chalcopyrite CuBSe2 [I-42d] by PBEsol -> bulk modulus 101 GPa
monoclinic SnAg₅ [C2], -2% biaxial strain in the (100) plane by vdW-DF3-opt2 -> density of states within about 0.2 eV of the Fermi level 0.275 states/eV per atom
tetragonal NiCo₂Ta [P4/mmm] by r²SCAN (remark: without LO-TO splitting) -> highest zone-center phonon 277 cm-1
tetragonal Zn₄Cu₃Au [P4/mmm] by SG4 -> formation energy -0.1 eV/atom
wurtzite GaN [P63mc], +6.75% shear strain between [1-100] and [11-20] by HISS -> calculated band gap 4.0 eV [expt.: unstrained GaN (wurtzite, P63mc): band gap = 3.4 eV (optical)]
orthorhombic K₃Rb₃OTe₂ [Fmm2] by PBEsol -> lowest optical phonon at the zone centre (negative if imaginary) 24.87 cm⁻¹, mean electronic relative permittivity 4.371, long-wavelength refractive index (mean over directions) 2.091
orthorhombic La₂Br₄ICl [Amm2], at 4 GPa by MVS -> calculated band gap 2.9 eV
cubic Ni₄AgW [F4̄3m] by PBEsol -> density of states within about 0.2 eV of the Fermi level 0.981 states/eV per atom, shear modulus (Hill average) 105.7 GPa, Young's modulus (Hill average) 277.2 GPa, elastic constant C11 358.0 GPa, elastic constant C12 187.2 GPa, elastic constant C44 122.0 GPa
monoclinic Sn₂Sr₂AsP [Pm] by vdW-DF2 -> volume 32 Å³/atom
PbSnO3 [R-3c] by PBEsol -> calculated band gap 1.7 eV [expt.: PbSnO3 (Fd-3m): band gap = 2.8 eV (powder, UV-vis diffuse reflectance)]
triclinic Sc₅GdTeO₁₂ [P1] by HISS -> calculated band gap 6.5 eV
tetragonal Ga₄La [I4/mmm] by HSE06 (remark: without LO-TO splitting) -> highest zone-center phonon 238 cm-1